Calculations on the lithium tantalum niobium oxide Li2TaNbO6 [R3] (uniaxial [11-20] strain of -1.5%) with PBEsol yield a calculated energy band gap of 3.45 eV.

When unstrained RbH (Fm-3m) is measured, the band gap is 4.91 eV (powder, optical transmission). With HSE06, we obtain for rock-salt RbH (-2% (001) biaxial strain) a calculated energy band gap of 3.90 eV.

Calculations on the calcium carbide CaC2 [P-1] (starting from P-1 structure 1) with PBEsol yield a static ε_r of 9.8.

Calculations on the barium titanium hafnium oxide BaTi2HfO6 [R32] with r2SCAN yield an electronic DOS in a window of about ±0.2 eV centered on the Fermi energy of 0.299 states/eV per atom, a spin polarization around the Fermi energy of 85.93 % and a max. atomic spin moment m_s of 0.605 Bohr magnetons.

With HSE06, we obtain for the zirconium sulfide ZrS2 [P-3m1] a calculated minimum direct band gap of 2.296 eV.

With PBEsol, we obtain for a two-dimensional structure of iron tantalum selenide FeTaSe4 (uniaxially strained by +3.6% along a shortest lattice vector) a vacuum work function of 4.89 eV.

Calculations on HfSnS2Se2 [Pm] (uniaxial [001] strain of +1%) with PET-OMAD-S+D3(BJ) (machine-learned potential) yield a total energy per atom referenced to zero strain of 0.623 meV per atom and a uniaxial stress (+ tensile, − compressive) of 0.900 GPa.

With PBE, we obtain for Ga2AsSb [R3m] (cell parameters taken from In2AsSb) a G_Hill of 21.75 GPa, a polycrystalline Young's modulus (Hill) of 44.29 GPa, an elastic modulus C11 of 44.95 GPa, an elastic modulus C12 of 2.27 GPa, an elastic modulus C13 of -1.24 GPa and an elastic modulus C33 of 48.37 GPa.

Calculations on the scandium aluminum indium nitride Sc4AlInN6 [C2/m] (under uniaxial strain of +1% in the [010] direction, other dimensions fixed) with PBEsol yield a total energy per atom referenced to zero strain of 1.273 meV per atom and a uniaxial stress (+ tensile, − compressive) of 3.986 GPa.

Calculations on Cr2MoCN2 [Amm2] with rev-vdW-DF2 yield a DOS at the Fermi level of 0.581 states/eV per atom.

With r2SCAN, we obtain for the barium tin titanium oxide Ba3SnTi2O9 [P4/mmm] (at 15 GPa) a V/N of 12.3 Å3/atom.

With LDA, we obtain for Mn6Cd2CN [P4/mmm] a calculated energy band gap of 0.00 eV.

With PW91, we obtain for the indium gallium aluminum antimonide InGaAl2Sb4 [P-4m2] a calculated minimum direct band gap of 0.296 eV.

Calculations on RuNbN2 [P3m1] with WC yield an electronic DOS in a window of about ±0.2 eV centered on the Fermi energy of 0.417 states/eV per atom.

With PBEsol, we obtain for Ga6P2AsSb3 [Pm] (-0.8% (001) biaxial strain) a calculated energy band gap of 0.00 eV.

With r2SCAN, we obtain for the lithium lanthanum vanadium oxide LiLaV2O7 [I-4m2] (uniaxial [110] strain of +2%) an electron effective mass of 0.50 m0.